Simulation summary

In3Ga (Cmmm) by optB86b-vdW => heat of formation 0.02 eV atom⁻¹
BrCl5Na6 (Cmmm), -1.5% (010) biaxial strain, out-of-plane dimension fixed by r2SCAN => computed minimum direct energy gap 5.713 eV
Co9Ta2Ti (P-3m1), +1.2% [0001] uniaxial strain by SevenNet-l3i5 (machine-learned potential) => atomic volume 12.1 Å^3/atom
GeSb2Te4, sheet, +1.5% in-plane biaxial strain by PBE (remark: doubtful) => electron affinity (EA) 4.48 eV
wurtzite MgTe, under biaxial strain of +2.4% in the (0001) plane by PET-MAD-S 1.6 (machine-learned potential) => atomic volume 34.8 Å^3/atom; vs measured: unstrained MgTe (P63mc): volume 32.42 Å³/atom (diffraction)
Sn5Si3 (P1), -0.8% biaxial strain in the (001) plane by LDA => DOS near EF (about ±0.2 eV) 0.204 states/eV per atom, E_strained − E_unstrained 1.115 meV/atom, direction-averaged in-plane stress σip (positive for tension) -0.845 GPa
Co3Cu3Sn2 (R-3m) by LDA => DOS near EF (about ±0.2 eV) 1.113 states/eV per atom, spin polarization near the Fermi level -60.89 %, maximum local spin moment 1.367 μB
ClCr2F2N (Pmmm) by PBEsol => heat of formation -1.40 eV atom⁻¹
GaSe, sheet, uniaxial Δa/a0 = +1.5% at fixed transverse dimensions, with a the shortest lattice vector by LDA => E_strained − E_unstrained 1.664 meV/atom, in-plane uniaxial stress (+ tensile, − compressive) 1.169 N/m
AsCu2PPb (P4mm), under 8 GPa pressure by PET-OMat-S (machine-learned potential) => atomic volume 18.9 Å^3/atom
ordered MgMnS0.5Se0.5Te (P4mm) by rev-vdW-DF2 (remark: not the ground state) => total magnetic moment per atom 1.19 μB per atom
MoNb (Cmmm), +1.8% shear, axes [010] and [001] by RPBE => computed Eg 0.00 eV
Al8N5P3 (P3m1) by PET-OMat-S (machine-learned potential) => atomic volume 13.8 Å^3/atom
C2HfSi (R3m) by LDA => heat of formation -0.02 eV atom⁻¹
NaAgGa2S4 (C2/m), at 1 GPa by PBE => computed minimum direct energy gap 1.167 eV
ordered ZrW0.5Mo0.5S4 (P3m1), under 2 GPa pressure by GFN1-xTB (tight binding) (remark: doubtful: it relaxed to a cell whose proportions differ from the given one's by over 8%) => atomic volume 18.6 Å^3/atom